compound; symmetry; method; result; measured
CoScGe; #129; r²SCAN; "ε_2 at 0.5 eV excluding the intraband (Drude) term 27; ε_2 at 0.75 eV excluding the intraband (Drude) term 33; ε_2 at 1 eV excluding the intraband (Drude) term 30; ε_2 at 1.25 eV excluding the intraband (Drude) term 25; ε_2 at 1.5 eV excluding the intraband (Drude) term 22; ε_2 at 2 eV excluding the intraband (Drude) term 15"; -
AcNaI4; #12; r2SCAN+rVV10; "theoretical direct band gap 3.14 eV; theoretical band gap with SOC 2.73 eV"; -
Mg4MnSe5; I-4; r2SCAN+rVV10; mean atomic spin moment of manganese including its induced spin density 5 Bohr magnetons; -
PdSrSi; #198; r²SCAN; "EFG V_zz (Sr) -1.50 ×10²¹ V/m²; (V_xx − V_yy)/V_zz at the Sr site 0.00; abs(C_Q) for Sr 11.1 MHz; max. NQR freq. (Sr) 1.85 MHz; EFG V_zz (Si) 3.11 ×10²¹ V/m²; (V_xx − V_yy)/V_zz at the Si site 0.00"; -
PbLi6I8; #225; r2SCAN+rVV10; formation enthalpy -1.22 eV/atom; -
RhBa4SbO8; #65; r²SCAN; "mean net atomic charge of Ba from Bader analysis 1.55 e; mean net atomic charge of Rh from Bader analysis 1.35 e; mean net atomic charge of Sb from Bader analysis 3.02 e; mean net atomic charge of O from Bader analysis -1.32 e"; -
Rb2HgNpCl6; R3; r2SCAN+U; formation enthalpy -1.95 eV/atom; -
Ac4CuO7; C2/m; r²SCAN; "E_hull 0.0 meV atom⁻¹; E_coh per atom 6.31 eV/atom; ρ 8.94 g/cc; formation energy with SOC -3.146 eV/atom"; -
PuPaLi2Se4; #10; r²SCAN; cell volume per atom 24.1 Å^3/atom; -
Mg4PdGa; I422; r²SCAN; electronic density of states at the Fermi level N(E_F) 0.31 per eV per atom; -
CuCsS4; #2; r2SCAN+rVV10; "hole effective mass at 8° from the a axis 1.3 mₑ; effective hole mass 20° away from the [011] direction 3.5 mₑ; effective hole mass 8° away from the [01−1] direction 7.2 mₑ"; -
CuPuF5; C2/c; HSE; theoretical band gap E_g 0.80 eV; -
CH4FMgNa3O7P2; #11; r2SCAN+rVV10; mean net atomic charge of F from Bader analysis -0.90 e; -
In2BaP2; #10; r2SCAN+rVV10 shifted to the HSE06 gap; "theoretical onset energy in excess of the band gap E_g 0.41 eV; direct optical absorption onset E_onset at 10 μm⁻¹ 2.29 eV; direct absorption coefficient at 589 nm 5.9 per μm; ideal solar conversion efficiency of a 0.5 micron thick PV cell without phonon-assisted absorption 24.7 %"; -
CuTl2Cl2F2; #64; r2SCAN+rVV10 shifted to the HSE06 gap; "theoretical onset energy in excess of the band gap E_g 0.10 eV; direct optical absorption onset E_onset at 10 μm⁻¹ 3.13 eV; direct absorption coefficient at 589 nm 0.00 per μm; ideal solar conversion efficiency of a 0.5 micron thick PV cell without phonon-assisted absorption 8.9 %"; -
FeCO7S; #2; r2SCAN+U+rVV10; "effective valence band density of states (300 K) 1.2e+21 cm⁻³; valence-band separation E_v1 − E_v2 within the VBM spin channel 0.00 eV"; -
Ga3Zn3Sc2; #47; r²SCAN; "ε_2 at 3 eV excluding the intraband (Drude) term 14; ε_2 at 5 eV excluding the intraband (Drude) term 11"; -
V2Mn2O7; #14; HSE; magnitude of the largest Mn magnetic moment within atomic spheres 4.17 Bohr magnetons; V2Mn2O7 (alpha, triclinic, P-1): ordered moment = 5.19 μB (single crystal, for Mn, 4 K, single-crystal neutron diffraction refinement)
Bi2Zn2Sr; #164; r2SCAN+rVV10; "ε_2 at 3 eV excluding the intraband (Drude) term 23; ε_2 at 5 eV excluding the intraband (Drude) term 8.3"; -
Al8Mn5; #217; r²SCAN; "3d-projected electron count per Mn site in the occupied bands 5.9; occupied Mn 3d band center relative to the Fermi level -2.44 eV; 3p-projected electron count per Al site in the occupied bands 2.4; occupied Al 3p band center relative to the Fermi level -4.08 eV"; -
Pt2BaSe3; #92; r2SCAN+rVV10; "mean Bader atomic volume of barium 29.4 Å3; mean Bader atomic volume of platinum 24.0 Å3; mean Bader atomic volume of selenium 27.6 Å3"; -
IrCuCa2O6; #2; r²SCAN; "abs(m_spin) on Cu (SOC) 0.55 Bohr magnetons; abs(m_spin) on Ir (SOC) 0.98 Bohr magnetons"; -
CsBaYCl6; P-31c; r2SCAN+rVV10; formation enthalpy -2.69 eV/atom; -
VCl5; P-1; r2SCAN+rVV10; cell volume per atom 23.5 Å^3/atom; -
HfNF; #14; HSE; theoretical band gap E_g 3.67 eV; -
K5SiO5H; #12; r²SCAN; "3p-projected electron count per K site in the occupied bands 6.0; barycentre of the filled part of the K 3p band referenced to the valence band edge E_v -12.52 eV; 1s-projected electron count per H site in the occupied bands 0.3; barycentre of the filled part of the H 1s band referenced to the valence band edge E_v -5.08 eV; 3p-projected electron count per Si site in the occupied bands 0.9; barycentre of the filled part of the Si 3p band referenced to the valence band edge E_v -2.92 eV"; -
ordered Ni3In0.2Al0.8; #123; r²SCAN; "magnetization 0.23 T; spin polarization at the Fermi level -62 %"; -
SnInPtCa; #36; r²SCAN; "ε_2 at 3 eV excluding the intraband (Drude) term 13; ε_2 at 5 eV excluding the intraband (Drude) term 6.3"; -
Cu4Ba3P4; #164; r²SCAN; electronic density of states at the Fermi level N(E_F) 0.45 per eV per atom; -
Ac2LaRb3O6; #12; r²SCAN; "4p-projected electron count per Rb site in the occupied bands 5.9; barycentre of the filled part of the Rb 4p band referenced to the valence band edge E_v -10.26 eV; 5d-projected electron count per La site in the occupied bands 1.2; barycentre of the filled part of the La 5d band referenced to the valence band edge E_v -1.45 eV; 4f-projected electron count per La site in the occupied bands 0.2; barycentre of the filled part of the La 4f band referenced to the valence band edge E_v -0.68 eV"; -
HfCe2Sr3As6; #12; r2SCAN+SOC; "valence-band split-off energy 0.080 eV; magnitude of the valence-band spin splitting 0.00 meV; linear spin-splitting coefficient for holes 0.00 eV Å; SOC-induced conduction-band spin splitting 0.00 meV; conduction-band spin-splitting coefficient α 0.00 eV Å"; -
PuK2I4Cl2; #12; r2SCAN+rVV10 shifted to the HSE06 gap; "refractive index at 589 nm in a direction 55° from the a axis 2.00; n(589 nm) at 16° from c 2.31; index of refraction along b at a wavelength of 589 nm 2.48"; -